At the PET-MAD-S 1.6 (machine-learned potential) level, Mg₃Ca [P6₃/mmc, #194] shows an atomic volume of 27 Å3/atom.
According to SCAN, V [Fm3̄m, #225] has an atomic volume of 14 Å3/atom. When V (Im-3m) is measured, the volume is 13.88 Å³/atom (diffraction).
At the rev-vdW-DF2 level, BaSr₃H₄N₄ [Imm2, #44] shows an atomic volume of 16 Å3/atom.
According to PBEsol, In2Al2N3As [R3m] has an atomic volume of 15 Å3/atom.
According to LDA, CoC₂N₂S₂ [C2/m, #12] (1 GPa) (remark: doubtful) has an atomic volume of 13 Å3/atom. In experiments on CoC2N2S2 (C2/m) at ambient pressure, the volume is 16.72 Å³/atom (300 K, diffraction).
At the rVV10 level, AsTe2 [P21] shows an atomic volume of 31 Å3/atom.
At the PBEsol level, KInSe [Cmcm, #63] shows an atomic volume of 28 Å3/atom.
According to HISS, CoSb₂ [I4/mcm, #140] has an atomic volume of 18 Å3/atom.
At the vdW-DF-C09 level, MgZn₃S₃Se [Cm, #8] shows an atomic volume of 21 Å3/atom.
At the r2SCAN+SOC level, InGeTe2 [R-3m] (-1% uniaxial strain along [1-100]) shows an atomic volume of 28 Å3/atom.
According to PBEsol, Ca₂GaSbO₆ [I4/m, #87] has an atomic volume of 11 Å3/atom.
At the r2SCAN level, SnGe₄Si [Imm2, #44] (4.5 GPa) shows an atomic volume of 23 Å3/atom.
According to HISS, Mg₂ZnAl₆ [C2/m, #12] has an atomic volume of 18 Å3/atom.
According to BEEF-vdW, MoNiAl₂ [Fm3̄m, #225] (+2% (001) biaxial strain) has an atomic volume of 14 Å3/atom.
At the HSE06 level, ZrVP [I4/mmm, #139] shows an atomic volume of 15 Å3/atom. As measured, ZrVP (Pnma) has a volume of 15.39 Å³/atom (diffraction).
At the LDA level, B2 RhY shows an atomic volume of 19 Å3/atom. As measured, it has a volume of 19.77 Å³/atom (diffraction).
According to PBEsol, NiAs-type BaO [P63/mmc] has an atomic volume of 20 Å3/atom.
At the MEAM (force field) level, Pt2Mo-type VNi₂ [Immm, #71] (remark: doubtful: it relaxed to a cell whose proportions differ from the given one's by over 8%) shows an atomic volume of 12 Å3/atom. Experiment gives VNi2 (Immm) a volume of 11.57 Å³/atom (diffraction).
At the MACE-MPA-0 (machine-learned potential) level, Ba₂IrO₄ [I4/mmm, #139] shows an atomic volume of 16 Å3/atom.
According to PET-MAD-S 1.6 (machine-learned potential), Ta2PdSb3 [P-4m2] has an atomic volume of 20 Å3/atom.
At the r2SCAN level, TiV₂RuN₄ [P3̄m1, #164] shows an atomic volume of 9 Å3/atom.
At the BEEF-vdW level, ScBi₂S₄Br [C2/m, #12] shows an atomic volume of 27 Å3/atom.
At the HSE06 level, Pb₅C₄Ge [I4̄m2, #119] shows an atomic volume of 21 Å3/atom.
According to r2SCAN, Zr₄AuAg [P4/mmm, #123] has an atomic volume of 21 Å3/atom.